First-principles data

Au6Mn5 (space group Immm, no. 71) (at 16 GPa) was studied in OFR2, where its net magnetization equals 0.37 μB per atom.

2H-CuAlO2 (space group P63/mmc) (+0.8% uniaxial strain along [11-20]) was studied in GW (G0W0 from PBEsol), where its computed smallest direct gap equals 3.162 eV.

Within rVV10, Ga7AlSe8 (space group P3m1) is found to have a single-crystal elastic constant C33 of 38.49 GPa, a single-crystal elastic constant C44 of 8.39 GPa, a Poisson's ratio (Hill) of 0.265 and a hole effective mass (harmonic mean over directions) of 0.147 m_0.

Within PET-MAD-S 1.6 (machine-learned potential), Ni4CuAgIn6 (space group P2/m, no. 10) (+0.8% uniaxial strain along [100]) is found to have a volume per atom of 18.1 Å³ per atom.

Within SCAN, Sn6GeSi5 (space group P3m1) (remark: doubtful: it includes the strain energy of another functional's geometry) is found to have a formation enthalpy of 0.18 eV atom⁻¹.

CsCl-type LaSb (space group Pm-3m, no. 221) was studied in r²SCAN, where its average DOS within approximately ±0.2 eV of the Fermi level equals 0.505 states/eV per atom and its mean carrier speed at the Fermi energy equals 3.563 10⁵ m/s.

Zr5Cu2In (space group I4/mmm, no. 139) was studied in PET-OMat-S (machine-learned potential), where its lowest zone-center optical phonon frequency (negative if imaginary) equals 72.90 cm⁻¹.

Y3CuO (space group P4/mbm, no. 127) was studied in MACE-MPA-0 (machine-learned potential), where its bulk modulus equals 76 GPa.

Within PBEsol, V3IrNi3Si5 (space group R3m, no. 160) is found to have a formation enthalpy of -0.33 eV atom⁻¹.

VPtSe2Te2 (space group Cm, no. 8) (spins 120° spiral) was studied in LDA, where its net magnetization equals 0.00 μB per atom.

NiAl (space group R-3m, no. 166) was studied in EAM (force field), where its volume per atom equals 12.2 Å³ per atom. Measurements on NiAl (Pm-3m) find a volume of 11.96 Å³/atom (diffraction).

Within r²SCAN, LaCuGe (space group P-6m2) (+1.5% biaxial strain in the (0001) plane, other dimensions held) is found to have a lowest zone-center optical phonon frequency (negative if imaginary) of 102.4 cm⁻¹.

CoZr4N5 (space group I4/m, no. 87) (spins alternating (101) planes) was studied in r²SCAN, where its average DOS within approximately ±0.4 eV of the Fermi level equals 0.273 states/eV per atom, its largest local spin magnetic moment μ_spin equals 2.079 Bohr magnetons and its energy relative to the ferromagnetically initialized state equals -17.47 meV per Co atom.

β-SnSe (space group Cmcm, no. 63) (-1.5% biaxial strain in the (001) plane) was studied in HSE06, where its computed smallest direct gap equals 0.677 eV and its hole effective mass (harmonic mean over directions) equals 0.094 m_0. Experiment gives unstrained SnSe (Pnma) a smallest direct gap of 1.3 eV (bulk). Experiment gives unstrained SnSe (orthorhombic, distorted NaCl, Pnma) a hole mass of 0.15 m_e.

Within PBEsol, Au3AgIn3Sb2 (space group C222) is found to have an average DOS within approximately ±0.4 eV of the Fermi level of 0.346 states/eV per atom and a configurational energy (I-4m2 ordering taken as zero) of 1.297 meV/atom.

Ag2CuInS4 (space group Ama2) was studied in N12 (remark: doubtful: it includes the strain energy of another functional's geometry), where its formation enthalpy equals -0.10 eV atom⁻¹.